HSE06 hybrid DFT run on orthorhombic NbKO3 [Amm2], pressurized to 7.5 GPa finished: lattice constant a = 3.920 Å, lattice constant b = 5.592 Å, lattice constant c = 5.605 Å, density = 4.865 g/cm³, mean distance to the nearest neighbour = 2.062 Å, shortest distance from Nb to its first shell of neighbours = 1.876 Å; vs lab value: NbKO3 (orthorhombic, Amm2) at ambient pressure: density 4.617 g/cm³; NbKO3 (perovskite, Amm2): a = 4.007 Å (on the paper's own axes)
DFT (PBEsol) run on orthorhombic UCaSi4 [Pmma] (remark: not the ground state) finished: lattice constant a = 3.919 Å, lattice constant b = 3.979 Å, lattice constant c = 14.04 Å, density = 5.924 g/cm³, mean distance to the nearest neighbour = 2.539 Å
r2SCAN+D3(BJ) run on triclinic C16H10ZnN4O2 [P-1], pressurized to 1 GPa finished: lattice constant a = 3.595 Å, lattice constant b = 8.408 Å, lattice constant c = 10.36 Å, density = 1.944 g/cm³, mean distance to the nearest neighbour = 1.196 Å, shortest distance from C to its first shell of neighbours = 1.080 Å
r2SCAN meta-GGA run on tetragonal Nb4Ti [I4/m], pressurized to 3 GPa finished: lattice constant a = 7.298 Å, lattice constant c = 3.281 Å, density = 7.971 g/cm³, mean distance to the nearest neighbour = 2.793 Å, shortest distance from Ti to its first shell of neighbours = 2.869 Å, longest distance from Ti to its first shell of neighbours = 3.281 Å
r2SCAN meta-GGA run on orthorhombic In2NiLu [Cmcm], biaxially strained by +1.2% in the (001) plane finished: lattice constant a = 4.292 Å, lattice constant b = 10.38 Å, lattice constant c = 7.229 Å, density = 9.558 g/cm³, mean distance to the nearest neighbour = 2.697 Å, shortest distance from In to its first shell of neighbours = 2.633 Å
r2SCAN meta-GGA run on Nb2W3Ni [C2], at 8 GPa finished: lattice constant a = 5.233 Å, lattice constant b = 7.952 Å, lattice constant c = 5.181 Å, density = 14.21 g/cm³, mean distance to the nearest neighbour = 2.641 Å, mean distance from the Nb site to its 12 nearest neighbours = 2.854 Å
r2SCAN meta-GGA run on cubic RuNb3 [Pm-3n], -1% [111] uniaxial strain finished: lattice constant a = 5.137 Å, density = 9.304 g/cm³, mean distance to the nearest neighbour = 2.641 Å, shortest distance from Nb to its first shell of neighbours = 2.569 Å, longest distance from Nb to its first shell of neighbours = 3.153 Å, mean transverse strain = 0.382 %
HSE06 hybrid DFT run on tetragonal SnMg2SiN4 [I-42m], pressurized to 1.5 GPa finished: lattice constant a = 4.486 Å, lattice constant c = 9.449 Å, density = 4.391 g/cm³, mean distance to the nearest neighbour = 1.872 Å, shortest distance from Sn to its first shell of neighbours = 2.072 Å, longest distance from Sn to its first shell of neighbours = 2.072 Å
DFT (PBEsol) run on tetragonal Pd2FeMn3 [P4/mmm] finished: lattice constant a = 2.816 Å, lattice constant c = 9.838 Å, density = 9.229 g/cm³, mean distance to the nearest neighbour = 2.540 Å
DFT (PBEsol) run on orthorhombic Ni2CoRu [Imm2], -0.75% [001] uniaxial strain finished: lattice constant a = 2.524 Å, lattice constant b = 8.180 Å, lattice constant c = 4.348 Å, density = 10.27 g/cm³, mean distance to the nearest neighbour = 2.495 Å, shortest distance from Co to its first shell of neighbours = 2.494 Å
r2SCAN meta-GGA run on rhombohedral Cu7W6 [R-3m] finished: lattice constant a = 4.799 Å, lattice constant c = 25.86 Å, density = 14.95 g/cm³, mean distance to the nearest neighbour = 2.485 Å, shortest distance from W to its first shell of neighbours = 2.429 Å, longest distance from W to its first shell of neighbours = 3.027 Å
r2SCAN meta-GGA run on Co4NiVS8 [R3m], +1% biaxial strain in the (0001) plane finished: lattice constant a = 6.863 Å, lattice constant c = 15.68 Å, density = 4.686 g/cm³, mean distance to the nearest neighbour = 2.207 Å, shortest distance from Ni to its first shell of neighbours = 2.122 Å, longest distance from Ni to its first shell of neighbours = 2.160 Å
r2SCAN meta-GGA run on orthorhombic Cu2Ni [Cmcm] finished: lattice constant a = 7.482 Å, lattice constant b = 4.325 Å, lattice constant c = 4.101 Å, density = 9.300 g/cm³, mean distance to the nearest neighbour = 2.470 Å
r2SCAN meta-GGA run on In3As2Sb [P31m] finished: lattice constant a = 7.646 Å, lattice constant c = 7.266 Å, density = 5.562 g/cm³, mean distance to the nearest neighbour = 2.674 Å
r2SCAN meta-GGA run on CoReS4 [Cmmm] finished: lattice constant a = 7.444 Å, lattice constant b = 7.570 Å, lattice constant c = 3.546 Å, density = 6.204 g/cm³, mean distance to the nearest neighbour = 2.268 Å
r2SCAN meta-GGA run on Mg3YTe4 [Cmmm], +3% biaxial strain in the (001) plane finished: lattice constant a = 8.919 Å, lattice constant b = 12.50 Å, lattice constant c = 4.125 Å, density = 4.855 g/cm³, mean distance to the nearest neighbour = 3.021 Å, shortest distance from Te to its first shell of neighbours = 2.972 Å
r2SCAN meta-GGA run on orthorhombic Re2U finished: lattice constant a = 5.841 Å, lattice constant b = 8.900 Å, lattice constant c = 8.254 Å, density = 18.90 g/cm³, mean distance to the nearest neighbour = 2.611 Å; vs lab value: a = 5.6, b = 9.18, c = 8.46 Å (diffraction, on the paper's own axes)
r2SCAN meta-GGA run on tetragonal Cu3TiZr2 [P4/mmm] finished: lattice constant a = 3.194 Å, lattice constant c = 9.616 Å, density = 7.127 g/cm³, mean distance to the nearest neighbour = 2.731 Å
r2SCAN meta-GGA run on triclinic Ta4WCrZr2C8 [P-1], biaxially strained by -1.5% in the (001) plane finished: lattice constant a = 5.412 Å, lattice constant b = 6.241 Å, lattice constant c = 6.359 Å, density = 11.64 g/cm³, mean distance to the nearest neighbour = 2.175 Å, shortest distance from Ta to its first shell of neighbours = 2.141 Å
r2SCAN meta-GGA run on orthorhombic AlPtYGe [Cmcm], biaxially strained by -4.5% in the (001) plane finished: lattice constant a = 3.861 Å, lattice constant b = 17.36 Å, lattice constant c = 4.415 Å, density = 8.612 g/cm³, mean distance to the nearest neighbour = 2.560 Å, shortest distance from Ge to its first shell of neighbours = 2.392 Å
DFT (PBEsol) run on monoclinic Ni8Co2Rh [C2/m], biaxially strained by -0.8% in the (010) plane finished: lattice constant a = 12.55 Å, lattice constant b = 3.521 Å, lattice constant c = 5.489 Å, density = 9.788 g/cm³, mean distance to the nearest neighbour = 2.418 Å, shortest distance from Ni to its first shell of neighbours = 2.396 Å
HSE06 hybrid DFT run on NaLiZnO2 [P3m1], -2.4% uniaxial strain along [0001] finished: lattice constant a = 3.301 Å, lattice constant c = 5.681 Å, density = 3.943 g/cm³, mean distance to the nearest neighbour = 2.044 Å, shortest distance from O to its first shell of neighbours = 1.928 Å, longest distance from O to its first shell of neighbours = 2.014 Å
DFT (PBEsol) run on HfTi3Si2C6 [P3m1], +0.8% uniaxial strain along [11-20] finished: lattice constant a = 3.276 Å, lattice constant c = 16.09 Å, density = 4.975 g/cm³, mean distance to the nearest neighbour = 1.968 Å, shortest distance from Si to its first shell of neighbours = 1.859 Å, longest distance from Si to its first shell of neighbours = 1.975 Å
r2SCAN+rVV10 run on monoclinic CdMg2GeS4 [Cm] finished: lattice constant a = 5.316 Å, lattice constant b = 5.304 Å, lattice constant c = 10.69 Å, density = 3.988 g/cm³, mean distance to the nearest neighbour = 2.528 Å, β of the conventional cell = 90.17 °